Calculated properties

Compound & Space group & System & Method & Remark & Top optical phonon [cm-1] & measured \\
\hline
PtPdSi & F-43m & -1.5% uniaxial deformation along [001] & rev-vdW-DF2 & without LO-TO splitting & 323 & - \\
Rh$_2$P & Pnma & - & PET-OMat-S (machine-learned potential) & without LO-TO splitting & 408 & - \\
ordered ZrNiGe$_{0.25}$Si$_{0.75}$ & Pm & - & MACE-MPA-0 (machine-learned potential) & without LO-TO splitting & 363 & - \\
clausthalite (PbSe) & - & +2% uniaxial deformation along [110] & DFT-LDA & without LO-TO splitting & 43 & unstrained PbSe (Fm-3m): zone-centre TO phonon = 5.4 meV (far-infrared reflection) \\
β-WSi$_2$ & - & - & GGA-PBEsol & without LO-TO splitting & 425 & WSi2 (I4/mmm): highest zone-centre phonon = 450 cm⁻¹ (film, Raman scattering) \\
ordered Ge$_{0.5}$Si$_{0.5}$O$_2$ & Cmmm & +1% uniaxial deformation along [010] & rigid-ion Morse (force field) & without LO-TO splitting & 994 & - \\
ordered GaP$_{0.75}$As$_{0.25}$ & P-4m2 & biaxially strained by -0.8% in the (001) plane & GFN1-xTB (tight binding) & without LO-TO splitting & 341 & - \\
WTi$_2$V$_2$C$_5$ & R3m & - & GFN1-xTB (tight binding) & without LO-TO splitting & 666 & - \\
AlBN$_2$ & P3m1 & -1.2% uniaxial deformation along [0001] & GGA-PBE & without LO-TO splitting & 1042 & - \\
La$_3$YC & Pm-3m & - & PET-MAD-S 1.6 (machine-learned potential) & without LO-TO splitting & 163 & - \\
ordered Mo$_{0.5}$W$_{0.5}$O$_3$ & P4mm & - & PET-OMAD-S (machine-learned potential) & without LO-TO splitting & 997 & - \\
ScZnAlO$_4$ & R3m & - & GGA-PBEsol & without LO-TO splitting & 772 & - \\
4H-SiC & P63mc & +1% biaxial strain in the (0001) plane & PET-OMat-S (machine-learned potential) & without LO-TO splitting & 889 & unstrained SiC (3-layer polytype, F-43m): highest zone-centre phonon = 795 cm⁻¹ (Raman) \\
Cs2MoNaF6 & Fm-3m & +1.2% biaxial strain in the (111) plane & GGA-PBE & without LO-TO splitting & 476 & - \\
α-Li$_3$N & - & biaxially strained by -1% in the (0001) plane & GGA-PBE & without LO-TO splitting & 662 & - \\
WSiC$_2$ & P6$_3$mc & biaxially strained by +3% in the (0001) plane & r2SCAN meta-GGA & without LO-TO splitting & 725 & - \\
ordered Hf$_{0.25}$Ti$_{0.25}$Zr$_{0.5}$O$_2$ & I-42m & biaxially strained by +2.25% in the (001) plane & GGA-PBEsol & without LO-TO splitting & 704 & - \\
wurtzite BeS & - & - & GGA-PBEsol & without LO-TO splitting & 611 & - \\
MnB$_2$ & P6/mmm & - & r2SCAN meta-GGA & not the ground state; doubtful; without LO-TO splitting & 643 & - \\
Ta2TiAl9 & Fmmm & - & MACE-MPA-0 (machine-learned potential) & without LO-TO splitting & 373 & - \\
ordered Sc$_{0.5}$In$_{0.5}$N & Pmn2$_1$ & under uniaxial strain of +2.4% in the [001] direction, other dimensions fixed & r2SCAN meta-GGA & without LO-TO splitting & 612 & - \\
Cu$_2$O & Pn-3m & biaxially strained by +1.2% in the (111) plane & GGA-PBE & without LO-TO splitting & 608 & unstrained Cu2O (Pn-3m): highest zone-centre phonon = 79 meV (Γ4- (Γ15-) mode) \\
ordered Cd$_{0.2}$Zn$_{0.8}$S & R3m & - & PET-OMAD-S (machine-learned potential) & without LO-TO splitting & 348 & - \\
Ga$_2$AlSb$_3$ & I-4m2 & biaxially strained by -2% in the (001) plane & GGA-PBEsol & without LO-TO splitting & 338 & - \\
CdBeSeTe & P3m1 & - & r2SCAN meta-GGA & without LO-TO splitting & 462 & - \\
SnI2 & - & sheet & GGA-PBE & without LO-TO splitting & 139 & - \\
ReSeTe & - & sheet & SevenNet-l3i5 (machine-learned potential) & without LO-TO splitting & 261 & - \\
ordered Mg$_2$Sn$_{0.5}$Si$_{0.5}$O$_4$ & F-43m & - & rigid-ion Morse (force field) & without LO-TO splitting & 894 & - \\
LaHg2 & P6/mmm & on the lattice of LaGa2 & DFT-LDA & without LO-TO splitting & 261 & - \\
Na2MgC2O6 & R-3 & - & GGA-PBEsol & without LO-TO splitting & 1438 & - \\
WTiO4 & Pmmm & - & PET-OMAD-S (machine-learned potential) & without LO-TO splitting & 741 & - \\
Ag2Se & Fm-3m & -2.4% biaxial strain in the (001) plane & PET-OMAD-S (machine-learned potential) & without LO-TO splitting & 107 & - \\